Calculated properties

| Crystal | Symmetry | Case | lab value | Functional | Calculated band-gap energy [eV] |
|---|---|---|---|---|---|
| MgPb3S3Se | Pmmm, orthorhombic | - | - | DFT (LDA) | 0.00 |
| ThCr2Si2-type BaPd2As2 | - | pressure: 4.5 GPa | BaPd2As2 (I4/mmm) at ambient pressure: band gap 0 eV (a metal, no gap) | hybrid DFT (HSE06) | 0.00 |
| Rb2LaYO4 | P2/m, monoclinic | - | - | hybrid DFT (HSE06) | 4.63 |
| Au2AgPd7Sn2 | Cm, monoclinic | - | - | DFT (LDA) | 0.00 |